DFT results

Calculations on Mn3Ga4 (C2/m) with r²SCAN yield a volume of 15.5 Å³/atom. Calculations on Mg4VN4 (P-1) with r²SCAN yield an electrons per atom (filled shells, V 3d) of 3.3, a band centre from the valence band top (filled shells, V 3d) of -4.85 eV, an electrons per atom (filled shells, N 2p) of 4.7 and a band centre from the valence band top (filled shells, N 2p) of -4.58 eV. With r²SCAN, we obtain for CuV2Se4 (Fd-3m) a formation energy of -0.77 eV/atom. With r²SCAN, we obtain for GaRhO3 (R-3) a nearest neighbours (Ga–O) of 1.92 Å and a nearest neighbours (Rh–O) of 2.04 Å. Calculations on V₂CoGa (#123) with r²SCAN yield a states at the Fermi level of 0.81 per eV per atom. Calculations on CaSc₂In₃ (#123) with r²SCAN yield an interband ε2 (0.5 eV) of 47, an interband ε2 (0.75 eV) of 33, an interband ε2 (1 eV) of 35, an interband ε2 (1.25 eV) of 35, an interband ε2 (1.5 eV) of 26 and an interband ε2 (2 eV) of 23. With r²SCAN, we obtain for Gd2Zn6Ge3 (P-62m) a volume of 18.0 Å³/atom. When it is measured, the volume is 18.29 Å³/atom (diffraction). Calculations on Ba₂NiC₂ (#164) with r²SCAN yield a resistivity times mean free path along worst axis of 52.5 ×10⁻¹⁶ Ω m² and a spin polarisation of current of 4 %. With r²SCAN, we obtain for CaAl (Cmcm) a quadrupole coupling size (Al) of 9.27 MHz and a highest NQR line (Al) of 2.78 MHz. With r²SCAN, we obtain for K3PaV2O8 (C2/m) an energy above hull of 76 meV/atom, a cohesive energy of 5.67 eV/atom, a density of 4.13 g/cm³ and a formation energy with spin-orbit coupling of -2.755 eV/atom. With r2SCAN+rVV10, we obtain for K₃Tl₃SrI₈ (#166) a mean Bader basin volume (K) of 22.9 Å³, a mean Bader basin volume (Tl) of 34.1 Å³, a mean Bader basin volume (Sr) of 20.6 Å³ and a mean Bader basin volume (I) of 56.7 Å³. Calculations on RbKUBr6 (P-31c) with r2SCAN+U yield a hole mass (in the ab plane) of 43 m_e and a hole mass (along c) of 44 m_e.